Computed values

Task: estimate the DFT-LDA result for cubic thallium vanadium selenide Tl3VSe4 (space group I-43m, No. 217) ((001) plane strained biaxially by -3%).
Answer: volume 26.1 Å³ per atom

Q: What does SevenNet-l3i5 (machine-learned potential) give for CoPtAgAl (space group P4mm)?
A: The volume is 14.2 Å³ per atom.

Task: estimate the vdW-DF-cx result for wurtzite CdTe (space group P63mc).
Answer: volume 34.3 Å³ per atom
As measured, CdTe (F-43m) has a volume of 34.01 Å³/atom (diffraction).

Q: What does GGA-PBE give for orthorhombic intermetallic Nb3MoRu5Co3 (space group Pmm2, No. 25) (uniaxial strain ε = -1% along [001])?
A: The volume is 14.1 Å³ per atom.

Task: estimate the GGA-PBE result for monoclinic indium gallium aluminum oxide In2GaAlO6 (space group Cm, No. 8) (uniaxial strain ε = -2.4% along [100]).
Answer: volume 12.0 Å³ per atom

Q: What does PET-OMat-S (machine-learned potential) give for rhombohedral intermetallic FeCo2Au4 (space group R-3m, No. 166)?
A: The volume is 15.4 Å³ per atom.

Task: estimate the GGA-PBEsol result for monoclinic intermetallic Cu4Al3 (space group C2/m, No. 12) ((001) plane strained biaxially by -2%).
Answer: volume 12.6 Å³ per atom

Task: estimate the r²SCAN result for tetragonal strontium carbide.
Answer: volume 19.1 Å³ per atom
Experimentally, it has a volume of 19.09 Å³/atom (diffraction).

Q: What does rev-vdW-DF2 give for monoclinic GeO2Sn (space group Cm, No. 8)?
A: The volume is 16.6 Å³ per atom.

Task: estimate the MACE-MPA-0 (machine-learned potential) result for Sr3ReH7 (space group P63/mmc) (+3% uniaxial strain along [0001]).
Answer: volume 15.6 Å³ per atom

Task: estimate the PBE+D3(BJ) result for orthorhombic B7InP8 (space group Pmm2, No. 25) (3 GPa).
Answer: volume 15.2 Å³ per atom

Q: What does GGA-PBEsol give for B1 cadmium sulfide?
A: The volume is 19.7 Å³ per atom.
Experimentally, CdS (F-43m) has a volume of 24.81 Å³/atom (diffraction).

Q: What does GGA-PBEsol give for Cd3Zn3S5Se (space group Pmm2)?
A: The volume is 18.2 Å³ per atom.

Task: estimate the GFN1-xTB (tight binding) result for rhombohedral C5PbSi4 (space group R3m, No. 160).
Answer: volume 12.3 Å³ per atom

Task: estimate the WC result for AlN (space group F-43m) (at 3 GPa).
Answer: volume 10.3 Å³ per atom
In the lab, AlN (P63mc) at ambient pressure shows a volume of 10.43 Å³/atom (diffraction).

Q: What does r²SCAN give for orthorhombic intermetallic MnFe2Ni3 (space group Pmmm, No. 47) ((100) plane strained biaxially by +1.5%) (remark: doubtful: it relaxed to a cell whose proportions differ from the given one's by over 8%)?
A: The volume is 11.8 Å³ per atom.